Calculations on YInN$_{2}$ (R$\bar{3}$m) (using the ScInN$_{2}$ cell parameters) with PBEsol yield a minimum optical phonon frequency ω$_{min}$ at the Γ point (imaginary modes negative) of 142.3 1/cm and a ⟨ε$_{∞}$⟩ of 8.194.
With LDA, we obtain for CdHgTe2 (P-6m2) (remark: doubtful: it relaxed to a cell whose proportions differ from the given one's by over 8%) a density of states N(E) averaged over approximately E$_{F}$ ± 0.2 eV of 0.275 states/eV per atom and an average electron speed at the Fermi level of 4.052 10⁵ m/s.
Calculations on In6AlAs4Sb3 (R3m) with PBE yield an a-axis length of 4.473 angstrom, a unit cell dimension c of 76.69 angstrom, a calculated density of 5.176 g/cm^3, a nearest-neighbor distance averaged over all atoms of 2.697 angstrom, a shortest center-to-vertex distance in the As coordination polyhedron of 2.670 angstrom and a maximum first-shell bond length around arsenic of 2.719 angstrom.
With rev-vdW-DF2, we obtain for SnGeSb4Te8 (C2/m) (+2% biaxial strain in the (100) plane, other dimensions held) an E$_{strained}$ − E$_{unstrained}$ of 7.145 meV per atom and a mean in-plane stress (negative in compression) of 1.732 GPa.
With r2SCAN, we obtain for ScGaZnO$_{4}$ (R3m) (remark: doubtful) a reciprocal of the direction-averaged inverse hole effective mass of 1.364 mₑ.
Calculations on BaAg$_{2}$ZrTe$_{4}$ (Cmm2) with PBE yield a minimum optical phonon frequency ω$_{min}$ at the Γ point (imaginary modes negative) of 21.54 1/cm.
With PBEsol, we obtain for TlScS$_{2}$ (P6$_{3}$/mmc) (biaxially strained by +1% in the (0001) plane) a minimum optical phonon frequency ω$_{min}$ at the Γ point (imaginary modes negative) of 34.90 1/cm, a ⟨ε$_{∞}$⟩ of 9.214 and an isotropically averaged refractive index n(λ → ∞) of 3.035.
With r2SCAN, we obtain for CdAl$_{4}$As$_{4}$S (R3m) a calculated minimum direct band gap of 2.059 eV.
With GFN1-xTB (tight binding), we obtain for SiGe (Pmna) (+4.5% shear strain between [100] and [010]) an E$_{strained}$ − E$_{unstrained}$ of 4.474 meV per atom and a shear stress σ$_{s}$ of 1.369 GPa.
With GFN1-xTB (tight binding), we obtain for luzonite-type Ga$_{0.75}$Al$_{0.25}$As (2 GPa) a cell volume per atom of 22.7 A^3/atom.
Calculations on BaSr2Hf3O9 (P-3m1) with PBEsol yield a calculated minimum direct band gap of 3.814 eV.
Calculations on a two-dimensional (2D) nanosheet of MoReSe$_{4}$ (using the MoReS$_{4}$ cell parameters) with rSCAN yield an E$_{vac}$ − E$_{F}$ of 4.33 eV.
With PBE, we obtain for niobium(V) oxide (Pmmn) a calculated band gap E$_{g}$ of 2.31 eV. In the lab, Nb2O5 (phase not stated) shows a band gap of 3.48 eV.
Calculations on Sr$_{2}$TiN$_{2}$Br$_{2}$ (I4/mmm) (10 GPa) with r2SCAN yield a reciprocal of the direction-averaged inverse hole effective mass of 1.049 mₑ.
With PBE, we obtain for IrCo$_{2}$NiSi$_{8}$ (R3m) a formation enthalpy of -0.45 eV atom⁻¹.
Calculations on ordered Nb$_{1.5}$Ta$_{1.5}$Al (R32) with PBEsol yield a cell volume per atom of 17.0 A^3/atom.
With rigid-ion Morse (force field), we obtain for cubic nickel(II) oxide (biaxially strained by -0.8% in the (110) plane) (remark: not the ground state) an E$_{strained}$ − E$_{unstrained}$ of 1.446 meV per atom and a mean in-plane stress (negative in compression) of -3.187 GPa.
With PBE, we obtain for TiTaSi$_{4}$ (F222) an a-axis length of 4.813 angstrom, a b-axis lattice constant of 8.328 angstrom, a unit cell dimension c of 8.635 angstrom, a calculated density of 6.547 g/cm^3, a nearest-neighbor distance averaged over all atoms of 2.549 angstrom and a shortest center-to-vertex distance in the Ti coordination polyhedron of 2.581 angstrom.
With LDA, we obtain for VSn$_{2}$NbSe$_{8}$ (P2/m) a magnetic moment of 0.13 μ_B/atom.
With PBE+D3(BJ), we obtain for SnPtS$_{4}$ (P2/m) an electron effective mass m* of 0.54 mₑ.
Calculations on CsKTeCl$_{6}$ (F$\bar{4}$3m) (uniaxial strain ∥ [110]: -2%) with PET-MAD-S 1.6 (machine-learned potential) yield a cell volume per atom of 30.6 A^3/atom.
Calculations on Fe$_{2}$PBr (R$\bar{3}$m) (9 GPa) with revTPSS yield an average electron speed at the Fermi level of 2.101 10⁵ m/s and a highest spin moment of any atom of 0.984 μB.
With r2SCAN, we obtain for beta-tin(IV) nitride a cell volume per atom of 16.6 A^3/atom.
With r2SCAN, we obtain for NiZnSn2 (P-3m1) a formation enthalpy of -0.11 eV atom⁻¹.
With PBEsol, we obtain for FeCoNi$_{2}$ (Pmm2) a density of states N(E) averaged over approximately E$_{F}$ ± 0.4 eV of 0.838 states/eV per atom, a spin polarization near E$_{F}$ of -46.50 % and a highest spin moment of any atom of 2.744 μB.
With rVV10, we obtain for Mo$_{2}$GaC MAX phase (P6$_{3}$/mmc) a cell volume per atom of 13.7 A^3/atom.
With GFN1-xTB (tight binding), we obtain for Sn$_{7}$C (P$\bar{4}$3m) (biaxially strained by -3% in the (001) plane) (remark: without LO-TO splitting) a maximum zone-center phonon frequency (no LO-TO splitting) of 512 1/cm.
Calculations on zinc telluride (biaxially strained by +2% in the (001) plane) with PBEsol (remark: without LO-TO splitting) yield a maximum zone-center phonon frequency (no LO-TO splitting) of 181 1/cm. In experiments on unstrained ZnTe (zinc blende, F-43m), the highest zone-centre phonon is 177 cm⁻¹ (single crystal, 300 K, off-resonance Raman).
Calculations on W$_{2}$MoSi$_{6}$ (C222) (biaxially strained by -0.5% in the (001) plane) with PET-OMAD-S+D3(BJ) (machine-learned potential) yield a minimum optical phonon frequency ω$_{min}$ at the Γ point (imaginary modes negative) of 152.2 1/cm.
Calculations on iron (I4/mmm) with PET-OMat-S (machine-learned potential) (remark: doubtful) yield a cell volume per atom of 10.3 A^3/atom. Experimentally, Fe (Im-3m) has a volume of 11.73 Å³/atom (diffraction).
Calculations on NbMoCSi (R3m) (biaxially strained by -3.6% in the (11$\bar{2}$0) plane) with PBEsol yield a cell volume per atom of 13.0 A^3/atom.
With PBEsol, we obtain for K2PdC2 (P-3m1) (-2.25% biaxial strain in the (10-10) plane) a calculated minimum direct band gap of 1.224 eV. Measurements on unstrained K2PdC2 (P-3m1) find a smallest direct gap of 2.55 eV (powder, diffuse reflectance).